1. Ag4CaP2 (space group R-3m): r2SCAN meta-GGA mean atomic volume 18.8 Å³ per atom
2. GaAlB2Sb4 (space group Pmm2), +1% biaxial strain in the (001) plane: optPBE-vdW mean atomic volume 24.6 Å³ per atom
3. Rb$_{2}$SnMg$_{2}$Te$_{4}$ (space group C2/m, monoclinic): MS1 mean atomic volume 37.2 Å³ per atom
4. VRuCo$_{2}$ (space group P4/mmm, tetragonal): GGA-PBEsol mean atomic volume 11.4 Å³ per atom
5. NaCaAsO$_{4}$ (space group I$\bar{4}$, tetragonal): GGA-PBEsol mean atomic volume 17.7 Å³ per atom [measured: NaCaAsO4 (Pnma): volume = 14.32 Å³/atom (173 K, diffraction)]
6. LaLuCu$_{2}$O$_{2}$Te$_{2}$ (space group P4mm, tetragonal): GGA-PBEsol mean atomic volume 18.6 Å³ per atom
7. CaZnGa$_{2}$Al (space group F222, orthorhombic): GGA-PBEsol mean atomic volume 18.8 Å³ per atom
8. Nb$_{5}$Mo$_{3}$ (space group P4/mmm, tetragonal), at p = 6 GPa: GGA-PBEsol mean atomic volume 16.2 Å³ per atom
9. MgHg4SeTe4 (space group Imm2): r2SCAN meta-GGA mean atomic volume 33.7 Å³ per atom
10. Ba$_{2}$ScVO$_{6}$ (space group Fm$\bar{3}$m, cubic): PET-OMAD-S (machine-learned potential) mean atomic volume 12.8 Å³ per atom
11. Sc$_{2}$TiGeN (space group P4/mmm, tetragonal): GGA-PBEsol mean atomic volume 15.2 Å³ per atom
12. L12-ordered Ni$_{3}$Co: HSE06 hybrid DFT (remark: doubtful: the cells may be in different spin or electronic states, so their differences needn't come from the stated change) mean atomic volume 11.1 Å³ per atom
13. Fr$_{2}$MoAgI$_{6}$ (space group Fm$\bar{3}$m, cubic): r2SCAN meta-GGA mean atomic volume 40.7 Å³ per atom
14. Zr$_{3}$S$_{2}$Se$_{4}$ (space group R3, rhombohedral), at p = 0.5 GPa: rVV10 mean atomic volume 24.8 Å³ per atom
15. chalcopyrite cadmium tin diarsenide, -0.8% equibiaxial strain in (110): MACE-MPA-0+D3(BJ) (machine-learned potential) mean atomic volume 28.1 Å³ per atom
16. BaMg$_{2}$O$_{3}$ (space group Immm, orthorhombic): MACE-MPA-0 (machine-learned potential) mean atomic volume 13.7 Å³ per atom
17. BeZnGeTe$_{4}$ (space group I$\bar{4}$, tetragonal): HSE06 hybrid DFT mean atomic volume 28.7 Å³ per atom
18. Rb$_{2}$CdSnCl$_{6}$ (space group R$\bar{3}$, rhombohedral): PET-OMAD-S (machine-learned potential) mean atomic volume 29.6 Å³ per atom
19. MgZnSe$_{2}$ (space group Pmn2$_{1}$, orthorhombic): r2SCAN meta-GGA mean atomic volume 22.7 Å³ per atom
20. Cd$_{2}$Hg$_{3}$STe$_{4}$ (space group Cm, monoclinic), [010] axis strained uniaxially by -0.8%: GGA-PBEsol mean atomic volume 32.2 Å³ per atom
21. AgBSe$_{2}$ (space group C2/c, monoclinic): PBEsol0 mean atomic volume 21.3 Å³ per atom
22. cadmoselite (cadmium(II) selenide), +0.8% equibiaxial strain in (11$\bar{2}$0): PET-OMAD-S (machine-learned potential) mean atomic volume 28.3 Å³ per atom [measured: unstrained CdSe (P63mc): volume = 28.05 Å³/atom (diffraction)]
23. SrPdCl$_{6}$ (space group R$\bar{3}$, rhombohedral): GGA-PBEsol mean atomic volume 25.0 Å³ per atom
24. cotunnite hafnium(IV) oxide (space group Pnma, orthorhombic): PET-MAD-S 1.6+D3(BJ) (machine-learned potential) mean atomic volume 9.8 Å³ per atom [measured: HfO2 (P21/c): volume = 11.53 Å³/atom (diffraction)]
25. BaSn$_{2}$S$_{3}$ (space group P$\bar{3}$m1, trigonal): GGA-PBEsol mean atomic volume 26.5 Å³ per atom [measured: BaSn2S3 (P21/m): volume = 26.70 Å³/atom (diffraction)]
26. CaLiYIn (space group F$\bar{4}$3m, cubic): HSE12s+SOC mean atomic volume 27.3 Å³ per atom
27. CaZnSe$_{2}$ (space group R$\bar{3}$m, rhombohedral): HSE06 hybrid DFT mean atomic volume 22.4 Å³ per atom
28. VNbP$_{2}$ (space group P$\bar{3}$m1, trigonal): HSEsol mean atomic volume 14.0 Å³ per atom
29. Al$_{4}$C$_{2}$SSe (space group I$\bar{4}$, tetragonal): vdW-DF3-opt2 mean atomic volume 16.0 Å³ per atom
30. CsLiGa$_{2}$S$_{4}$ (space group I$\bar{4}$, tetragonal): r2SCAN meta-GGA mean atomic volume 25.3 Å³ per atom
31. TaAuPtPd (space group I$\bar{4}$m2, tetragonal): HISS mean atomic volume 15.7 Å³ per atom
32. MgMn$_{6}$Se$_{5}$Te$_{2}$ (space group R3m, rhombohedral): MACE-MPA-0 (machine-learned potential) (remark: not the ground state) mean atomic volume 28.6 Å³ per atom